DFT results

[PBE] tetragonal Si5C4Ge (I-4, No. 82), +1% biaxial strain in the (001) plane: calculated smallest direct gap = 1.172 eV
[PBEsol] Cd8S7Se (P3m1): calculated smallest direct gap = 0.668 eV
[rev-vdW-DF2] triclinic Se5S (P1, No. 1), +1% uniaxial strain along [001]: calculated smallest direct gap = 0.730 eV
[PBE+U] tetragonal PbTiO3 (P4mm), +1% biaxial strain in the (001) plane: calculated smallest direct gap = 2.892 eV
[GFN1-xTB (tight binding)] trigonal WSSe (P3m1, No. 156): calculated smallest direct gap = 1.347 eV; vs experimental value: WSSe (alloy, P63/mmc): optical gap 1.77 eV (1 layer, micro-photoluminescence peak)
[HSE06] trigonal Ge2SbGaS5 (P3m1, No. 156): calculated smallest direct gap = 0.838 eV
[PBE0@PBE] rhombohedral TlBiS2 (R-3m, No. 166): calculated smallest direct gap = 1.099 eV; vs experimental value: band gap 0.4 eV
[HSE06] Au2Al2Se3Te (C2): calculated smallest direct gap = 1.723 eV
[PBE] WS2, sheet, +1% biaxial strain in its plane: calculated smallest direct gap = 1.686 eV
[PBE0@PBE] tetragonal HfGeO4 (P-4m2, No. 115): calculated smallest direct gap = 3.114 eV
[HSE06@PBE] orthorhombic Mg6SeTe5 (Cmmm, No. 65): calculated smallest direct gap = 1.257 eV
[HSE06] monoclinic CaPbHfTiO6 (Pm, No. 6), at 6 GPa: calculated smallest direct gap = 4.268 eV
[PBE] ZrSiO4 (P321): calculated smallest direct gap = 4.670 eV
[RPBE] tetragonal HfO2: calculated smallest direct gap = 4.690 eV; vs experimental value: HfO2 (monoclinic, P21/c): smallest direct gap 5.61 eV (powder, 300 K, diffuse reflectance)
[PBE] MgScYO4 (Aem2): calculated smallest direct gap = 3.648 eV
[PBEsol] tetragonal NaCuSe (P4/nmm, No. 129), -2.4% uniaxial strain along [110] (remark: doubtful: the gap is so narrow that the bands may be crossed or inverted): calculated smallest direct gap = 0.021 eV